When NbCr3C4 (space group Fmm2) is calculated with r²SCAN, the formation energy is 0.04 eV atom⁻¹.

When AsSeCl (space group P21/m) is calculated with LDA, the conduction-band effective mass is 0.26 m_e.

When Ti2AuNiCu2In2 (space group P-4m2) (on the lattice of Zr2AuNiCu2In2) is calculated with BLYP, the DOS near EF (about ±0.2 eV) is 0.388 states/eV per atom.

When Mn6Fe3Co2Ni (space group Cm) is calculated with PBEsol, the DOS near EF (about ±0.4 eV) is 1.321 states/eV per atom.

We ran B1WC on β-tridymite silicon dioxide and found that its calculated energy gap is 7.21 eV. Experiment gives SiO2 (phase not stated) a band gap of 9.0 eV (300 K).

When Ag2SbGaSe4 (space group Ama2) is calculated with SevenNet-l3i5 (machine-learned potential), the formation energy is -0.25 eV atom⁻¹.

We ran PBEsol on CoCu (space group Pm-3m) and found that its atomic volume is 10.9 A^3/atom.

We ran r²SCAN on SrPS4 (space group P-1) (remark: doubtful: it includes the strain energy of another functional's geometry) and found that its formation energy is -1.06 eV atom⁻¹.

We ran r²SCAN on PdAgSn4 (space group P4/mmm) and found that its cell length a is 4.628 Å, its c lattice constant is 6.740 Å, its theoretical density is 7.927 g/cm3 and its average distance from each atom to its closest neighbor is 2.835 Å.

When Ti6CoAu (space group I4/mmm) is calculated with r²SCAN+rVV10, the atomic volume is 15.8 A^3/atom.

When SrSnHf2O6 (space group R3) is calculated with LDA, the calculated energy gap is 3.00 eV.

When WCr2PtP (space group P4/mmm) is calculated with TM, the net magnetic moment μ is 0.00 μB/atom.

When CdO (cadmium(II) oxide) (space group Fm-3m) (+2.25% uniaxial strain along [001], other dimensions held) is calculated with r²SCAN (remark: without LO-TO splitting), the highest phonon wavenumber at q = 0 (without LO–TO splitting) is 271 cm⁻¹. In the lab, unstrained CdO (rocksalt, Fm-3m) shows a highest zone-centre phonon of 262 cm⁻¹ (infrared measurements).

We ran HSE06+D3(BJ) on Ga5Al3Te3Se5 (space group P3m1) (+3.6% shear strain between [11-20] and [1-100]) and found that its calculated energy gap is 0.95 eV.

When PtPd2Te3Se3 (space group P3m1) is calculated with MACE-MPA-0 (machine-learned potential), the shear modulus (VRH average) is 19.45 GPa, the polycrystalline Young's modulus (Hill) is 51.78 GPa, the stiffness matrix element C11 is 111.0 GPa, the stiffness matrix element C12 is 48.61 GPa, the stiffness matrix element C13 is 33.69 GPa and the stiffness matrix element C33 is 50.82 GPa.

We ran HSEsol on MnFe2PdPt2 (space group P4mm) (on the lattice of MnFe2PdNi2) and found that its net magnetic moment μ is 2.01 μB/atom.

When Ca2LaInS4 (space group P2/m) (+2.4% biaxial strain in the (001) plane, other dimensions held) is calculated with mBJ, the calculated minimum direct band gap is 0.577 eV.

We ran PBEsol on Ga2Al2N3Sb (space group R3m) and found that its atomic volume is 14.2 A^3/atom.

When KTlI2 (space group R-3m) is calculated with N12, the conduction-band effective mass is 0.42 m_e.

We ran PBEsol on Mg3Hg3S4Se2 (space group P3m1) (remark: doubtful: the gap is so narrow that the bands may be inverted) and found that its hole eff. mass (directional harmonic avg.) is 0.238 m_e.

We ran rev-vdW-DF2 on SrTiO3 (strontium titanium oxide) (space group P4mm) (on the lattice of BaTiO3) and found that its hole eff. mass (directional harmonic avg.) is 1.276 m_e.

When Ba2ZnF6 (space group I4/mmm) (-2% biaxial strain in the (110) plane) is calculated with PBEsol (remark: doubtful), the hole eff. mass (directional harmonic avg.) is 4.024 m_e.

We ran PBEsol on Y2TiIr3 (space group P4/mmm) (remark: without LO-TO splitting) and found that its highest phonon wavenumber at q = 0 (without LO–TO splitting) is 287 cm⁻¹.

When C4H8I4Sn (space group P-42_1c) (+1% biaxial strain in the (110) plane) is calculated with LDA, the atomic volume is 17.3 A^3/atom. When unstrained C4H8I4Sn (P-421c) is measured, the volume is 19.25 Å³/atom (298 K, diffraction).